First-principles data

Formula & Space group & Case & Method & Remark & Theoretical band gap [eV] & lab value \\
\hline
SiGe & Imm2 & - & GFN1-xTB (tight binding) & doubtful: the gap is so narrow that the bands may be crossed or inverted & 0.05 & Si0.5Ge0.5 (alloy, amorphous): optical gap = 1.45 eV (film, hydrogenated a-Si,Ge:H, about 50 at.% Ge, glow discharge, Tauc plot) \\
La$_2$Y$_2$Lu$_2$O$_9$ & P3m1 & - & HSEsol & - & 5.09 & - \\
ordered W$_{0.75}$Mo$_{0.25}$S$_{0.5}$Se$_{1.5}$ & P3m1 & uniaxial strain ∥ [11$\bar{2}$0]: -1.2% & PBE+D3(BJ) & - & 0.64 & - \\
anatase-type ZrO2 & I41/amd & - & mBJ & - & 4.91 & ZrO2 (P21/c): band gap = 5.5 eV \\
ordered Ga$_{0.5}$Al$_{0.5}$As & Cm & (001) in-plane biaxial strain of -1% & PBE0@PBE & - & 2.31 & - \\
Li$_2$H$_2$SeO$_5$ & P2$_1$ & - & SCAN & - & 4.66 & - \\
MgV$_2$O$_6$ & C2/m & at 4 gigapascals & mBJ & - & 3.02 & - \\
B1 ZnO & - & - & HSE06@PBE & - & 2.44 & ZnO (hexagonal, P63mc): band gap = 3.3 eV \\
ordered Ga$_{0.5}$Al$_{0.5}$Sb & P3m1 & - & DFT (PBEsol) & - & 0.15 & - \\
Ga$_6$PAs$_5$ & Cm & (001) in-plane biaxial strain of -1.5% & HSE06@PBE & - & 1.26 & - \\
InAlO$_3$ & P6$_3$/mmc & - & DFT (PBE) & - & 2.38 & - \\
KMgF$_3$ & Pm$\bar{3}$m & fixed KMnF$_3$ cell & DFT (r2SCAN) & - & 6.96 & - \\
GaB3N4 & C2/m & - & optB88-vdW & - & 1.63 & - \\
Pb$_2$ZnF$_6$ & Immm & fixed Sn$_2$ZnF$_6$ cell & DFT-LDA & - & 3.68 & - \\
HfTiS4 & P2/m & - & GW (G₀W₀@PBE) & doubtful: the step to a band edge, which was taken from another method's bands, may not hold here & 1.01 & - \\
HfTi4N5 & I4/m & -1.5% biaxial strain in the (100) plane & DFT (r2SCAN) & - & 0.00 & - \\
ordered W$_{0.75}$Mo$_{0.25}$Se$_2$ & Imm2 & -2.25% biaxial strain parallel to (010), zero out-of-plane strain & DFT (PBE) & - & 0.83 & - \\
ordered In$_{0.75}$Ga$_{0.25}$Te$_{0.5}$Se$_{0.5}$ & P3m1 & (0001) in-plane biaxial strain of +0.5% & hybrid DFT (HSE06) & - & 0.78 & - \\
ordered Sc$_{0.25}$Ga$_{0.25}$Al$_{0.5}$N & P$\bar{4}$2m & - & LDA (VWN) & - & 3.00 & - \\
GaP & - & - & vdW-DF-C09 & - & 1.57 & band gap = 2.26 eV (zinc blende, indirect) \\
Ga$_2$AlAs$_2$P & I$\bar{4}$m2 & - & hybrid DFT (HSE06) & - & 1.98 & - \\
K$_4$ZnAs$_2$ & C222$_1$ & - & HSE06@PBE & - & 1.48 & - \\
Mo2SSe2Te & P3m1 & - & HSE06@PBE & - & 0.81 & - \\
FeSb & P6$_3$/mmc & FM & DFT (PBEsol) & - & 0.00 & - \\